DFT results

SnGaZn2Zr2 (space group P-6m2) by HSE06 -> volume per atom 18 Å3/atom
IrCa3C4 (space group C2/m) by HSEsol -> volume per atom 16 Å3/atom
ordered CdSnP1.5Sb0.5 (space group C2) by r²SCAN -> volume per atom 28 Å3/atom
B2 InRh, -1% (001) biaxial strain by HSE06 -> volume per atom 16 Å3/atom; vs measured: unstrained InRh (Pm-3m): volume 16.32 Å³/atom (diffraction)
Cs2MgI4 (space group I4/mmm) by HSE06 -> volume per atom 47 Å3/atom
Cu2AgPt (space group P2/m) by BLYP -> volume per atom 16 Å3/atom
LuLa3S4 (space group Cmmm) by r2SCAN+SOC -> volume per atom 24 Å3/atom
Ca2Ag (space group I4/mcm) by PBEsol -> volume per atom 30 Å3/atom
NbZrAs (space group I4/mmm) by r2SCAN+SOC -> volume per atom 18 Å3/atom
GaAgSe2 (space group Pmn21) by PBEsol -> volume per atom 25 Å3/atom; vs measured: GaAgSe2 (I-42d): volume 24.42 Å³/atom (diffraction)
Cs2Rb3LiF6 (space group C2) by PBEsol -> volume per atom 22 Å3/atom
Ta2O5 (space group Pmmn), -0.8% (100) biaxial strain by PBEsol -> volume per atom 14 Å3/atom; vs measured: unstrained Ta2O5 (Pmmm): volume 12.73 Å³/atom (diffraction)
Sn2ZnLaSi (space group I4mm) by r2SCAN+SOC -> volume per atom 24 Å3/atom
K2TlAsCl6 (space group R3) by r²SCAN -> volume per atom 31 Å3/atom
BiInLi2Te4 (space group P2/m) by HISS+SOC -> volume per atom 28 Å3/atom
Be2CdZn2S5 (space group R3m) by PBEsol -> volume per atom 18 Å3/atom
Be2CaP2 (space group P-3m1) by r2SCAN+rVV10 -> volume per atom 16 Å3/atom
Ca3MgSr2Ba6 (space group Imm2) by HSE06 -> volume per atom 54 Å3/atom
Au3Cu (space group Pm-3m), -1% biaxial strain in the (110) plane by EAM (force field) -> volume per atom 15 Å3/atom; vs measured: unstrained Au3Cu (Pm-3m): volume 15.58 Å³/atom (diffraction)
NiGaLa2O6 (space group R-3) by PET-OMat-S (machine-learned potential) -> volume per atom 12 Å3/atom
ordered PdNi2Zn0.5Cd2.5 (space group I4/mmm) by rev-vdW-DF2 -> volume per atom 15 Å3/atom
MgCa2Ba (space group P4/mmm) by vdW-DF-cx -> volume per atom 40 Å3/atom
Ta4CP2N (space group P-3m1) by PBEsol -> volume per atom 13 Å3/atom
ordered Sc0.5Al0.5YN2 (space group R-3m) by PET-MAD-S 1.6 (machine-learned potential) -> volume per atom 12 Å3/atom
PbCdSn2Te4 (space group P2/m) by r²SCAN -> volume per atom 32 Å3/atom
wurtzite MgSe (space group P63mc) by BLYP -> volume per atom 28 Å3/atom
villiaumite (NaF) by r²SCAN -> volume per atom 12 Å3/atom; vs measured: volume 12.49 Å³/atom (341 K, diffraction)
GaRe5 (space group Cmmm) by PBEsol -> volume per atom 15 Å3/atom
VMoCr2N4 (space group P3m1), +0.8% (0001) biaxial strain by MACE-MPA-0 (machine-learned potential) -> volume per atom 9 Å3/atom
Al5MoNbTi (space group P4/mmm) by HSE06 -> volume per atom 16 Å3/atom
Al2Sr3O6 (space group I4/mmm), +0.8% (001) biaxial strain by r²SCAN -> volume per atom 13 Å3/atom
ordered Mg0.25Cd0.75Se0.25Te0.75 (space group Pmm2), -1% axial strain in the [010] direction by PBEsol -> volume per atom 32 Å3/atom